Simulation summary

| Crystal | Space group | System | Theory | Remark | Maximum zone-center phonon frequency (no LO-TO splitting) [cm^-1] | measured |
|---|---|---|---|---|---|---|
| ordered Ta0.75Nb0.25N | #25 | - | PET-OMat-S (machine-learned potential) | without LO-TO splitting | 612 | - |
| ordered In0.5Ga0.5N | #115 | - | DFT (PBE) | without LO-TO splitting | 589 | - |
| CaF2 (calcium fluoride) | #58 | - | DFT (PBEsol) | without LO-TO splitting | 429 | CaF2 (fluorite, Fm-3m): highest zone-centre phonon 323 cm⁻¹ (single crystal, 300 K, Raman spectroscopy) |
| ordered HgS0.5Se0.5 | #156 | under biaxial strain of -3% in the (0001) plane | DFT (PBE) | without LO-TO splitting | 238 | - |
| HgTlAlTe4 | #82 | - | PET-OMAD-S (machine-learned potential) | without LO-TO splitting | 313 | - |
| Mn3SeO6 | #146 | - | PET-OMat-S (machine-learned potential) | without LO-TO splitting | 535 | - |
| SrCaZr2O6 | #99 | - | MACE-MPA-0+D3(BJ) (machine-learned potential) | without LO-TO splitting | 781 | - |
| CSi13 | R3 | - | GFN1-xTB (tight binding) | without LO-TO splitting | 515 | - |